Computed values

* orthorhombic intermetallic La<sub>2</sub>Co<sub>3</sub> (Cmce): PET-OMat-S (machine-learned potential) volume 19 Å³ per atom; vs observed: volume 19.59 Å³/atom (diffraction)
* orthorhombic ordered W<sub>0.5</sub>Mo<sub>0.5</sub>Te<sub>2</sub> (Pmn2<sub>1</sub>): PBE+D3(BJ) volume 25 Å³ per atom
* orthorhombic barium silicide BaSi (Cmcm): PET-OMat-S (machine-learned potential) volume 32 Å³ per atom; vs observed: volume 30.97 Å³/atom (diffraction)
* tetragonal zircon BiVO<sub>4</sub>: PET-OMAD-S (machine-learned potential) volume 14 Å³ per atom; vs observed: volume 14.63 Å³/atom (diffraction)
* monoclinic NiPd<sub>3</sub>GeSi<sub>3</sub> (Pm): DFT-PBEsol volume 14 Å³ per atom
* orthorhombic In<sub>2</sub>AlSb<sub>2</sub>As (Imm2): DFT-PBEsol volume 30 Å³ per atom
* monoclinic intermetallic AgCu<sub>6</sub> (C2/m): PET-OMAD-S (machine-learned potential) volume 12 Å³ per atom
* tetragonal intermetallic RuNiAl<sub>2</sub> (P4/mmm): DFT-PBEsol volume 13 Å³ per atom
* chalcopyrite BeSnAs2 (I-42d): DFT-PBEsol volume 22 Å³ per atom
* ZnCd3O4 (P-43m): DFT-r2SCAN volume 15 Å³ per atom
* rhombohedral ordered Mg<sub>0.5</sub>Zn<sub>0.5</sub>GeO<sub>3</sub> (R3): rigid-ion Morse (force field) volume 10 Å³ per atom
* GeBi2Se4 (R3m): r²SCAN+rVV10 volume 27 Å³ per atom
* tetragonal ordered Hf<sub>0.5</sub>Zr<sub>0.5</sub>N (I4<sub>1</sub>/amd): rev-vdW-DF2 volume 12 Å³ per atom
* rhombohedral ordered Sn<sub>0.5</sub>Ge<sub>0.5</sub> (R-3m): DFT-PBEsol volume 29 Å³ per atom
* C14 ZrMn<sub>2</sub>: PET-OMat-S (machine-learned potential) volume 14 Å³ per atom
* wurtzite AlN (P6<sub>3</sub>mc): PET-OMAD-S (machine-learned potential) volume 10 Å³ per atom; vs observed: volume 10.43 Å³/atom (diffraction)
* hexagonal SnSSe (P6<sub>3</sub>mc): DFT (LDA) volume 23 Å³ per atom
* orthorhombic zirconium tin selenide ZrSnSe<sub>4</sub> (Imma): DFT-PBE volume 28 Å³ per atom
* orthorhombic platinum nickel silicide PtNiSi<sub>2</sub> (Pmc2<sub>1</sub>): PET-OMAD-S (machine-learned potential) volume 13 Å³ per atom
* cubic SrTiO<sub>3</sub> (Pm-3m): DFT-PBEsol volume 12 Å³ per atom; vs observed: volume 11.85 Å³/atom (diffraction)
* cubic Pt (Fm-3m): DFT-PBEsol volume 15 Å³ per atom; vs observed: volume 15.09 Å³/atom (diffraction)
* tetragonal Nb<sub>2</sub>Ti<sub>2</sub>CN<sub>3</sub> (I4/mmm): DFT-r2SCAN volume 10 Å³ per atom
* triclinic ordered Zr<sub>0.5</sub>Hf<sub>0.25</sub>Ti<sub>0.25</sub>O<sub>2</sub> (P1): DFT-PBEsol volume 11 Å³ per atom
* cubic Ag<sub>4</sub>SO (P-43m): DFT-r2SCAN volume 22 Å³ per atom
* BSbO4 (I-4): DFT-PBEsol volume 13 Å³ per atom
* tetragonal ordered PbSe<sub>0.5</sub>S<sub>0.5</sub> (P4/mmm): rSCAN volume 28 Å³ per atom
* Pt2Mo-type VNi2 (Immm): DFT-PBE volume 11 Å³ per atom; vs observed: volume 11.57 Å³/atom (diffraction)
* gray As: r²SCAN+D3(BJ) volume 22 Å³ per atom; vs observed: volume 21.52 Å³/atom (299 K, diffraction)
* Ti (Fm-3m): MEAM (force field) volume 18 Å³ per atom; vs observed: Ti (P63/mmc): volume 17.64 Å³/atom (diffraction)
* monoclinic ordered Mg<sub>0.4</sub>Cd<sub>0.4</sub>Hg<sub>0.2</sub>Se (C2): DFT-r2SCAN volume 28 Å³ per atom
* monoclinic Ge<sub>2</sub>SiN<sub>4</sub> (P2<sub>1</sub>/m): DFT-PBE volume 12 Å³ per atom
* triclinic bismuth lead phosphide BiPbP<sub>12</sub> (P-1): rev-vdW-DF2 volume 21 Å³ per atom